DFT results

Compound  Space group  expt.  Method  V/N [Å³ per atom]
Zn2SeTe  Pmmn  -  DFT (PBEsol)  20.5
C10H6N2O4  P-1  volume 10.78 Å³/atom (diffraction)  r2SCAN+D4  10.0